Simulation summary

## CaLaAu2As2 [P-3m1]
r2SCAN results
enthalpy of formation: -1.05 eV/atom

## In2GeO [I-42d]
r2SCAN results
enthalpy of formation: -0.56 eV/atom

## MoTi7 [P4/mmm]
PET-OMat-S (machine-learned potential) results
enthalpy of formation: 0.04 eV/atom

## silicon diselenide [P4_12_12]
AM05 results
remark: doubtful: it includes the strain energy of another functional's geometry
enthalpy of formation: -0.12 eV/atom
experimental value: SiSe2 (Ibam): formation enthalpy -180 kJ/mol (298 K, thermochemical tables)

## K2SeSO8 [P1]
MACE-MPA-0 (machine-learned potential) results
enthalpy of formation: -1.39 eV/atom

## Sn2AuCu2 [P3m1]
PET-OMat-S (machine-learned potential) results
enthalpy of formation: -0.02 eV/atom

## K2CaTe2 [Ibam]
r2SCAN results
enthalpy of formation: -1.43 eV/atom

## MoNb4C2N3 [P-6m2]
HSE06 results
enthalpy of formation: -0.87 eV/atom

## NbSc3N4 [Cmmm]
vdW-DF3-opt1 results
enthalpy of formation: -2.06 eV/atom

## Pt5Pb [Cmmm]
PET-OMAD-S (machine-learned potential) results
enthalpy of formation: -0.02 eV/atom

## NaVOBr3Cl [P1]
r2SCAN results
remark: doubtful: it includes the strain energy of another functional's geometry
enthalpy of formation: -1.57 eV/atom

## Ni4ZrHf2Sb4 [I-42m]
PET-OMat-S (machine-learned potential) results
enthalpy of formation: -0.60 eV/atom